r²SCAN+rVV10 gives Y<sub>3</sub>GeS<sub>2</sub> (P-3m1, #164) a volume of 22.6 Å³/atom. r2SCAN meta-GGA gives Cu<sub>2</sub>GeTe<sub>2</sub>Se (Imm2, #44) a net magnetic moment of 0.00 μB/atom. DFT (PBEsol) gives Nb<sub>2</sub>BN (Cmcm, #63) a volume of 10.8 Å³/atom. DFT (PBEsol) gives IrLa<sub>4</sub> (I4<sub>1</sub>/amd, #141) a shear modulus of 16 GPa and a Young's modulus of 43 GPa. r2SCAN meta-GGA predicts that ordered ZnGe<sub>0.5</sub>Si<sub>0.5</sub>P<sub>2</sub>(110) surface (I-4, #82) has a surface energy of 0.94 J/m2. HSE06 hybrid DFT gives CrTmO<sub>4</sub> (I4<sub>1</sub>/amd, #141) a volume of 12.6 Å³/atom. Experimentally, CrTmO4 (I41/amd) has a volume of 12.74 Å³/atom (diffraction). r²SCAN, against HSE06's band edges gives interstitial Cl in AlF3 (Cmcm) a defect's donor level, below the conduction-band bottom of 8.09 eV, a defect's deepest level, from the nearer band edge of 4.21 eV and a defect's acceptor level, above the valence-band top of 6.05 eV. r²SCAN+rVV10 predicts that Ba<sub>5</sub>Sb<sub>4</sub> (Cmce, #64) has a calculated band gap of 0.45 eV.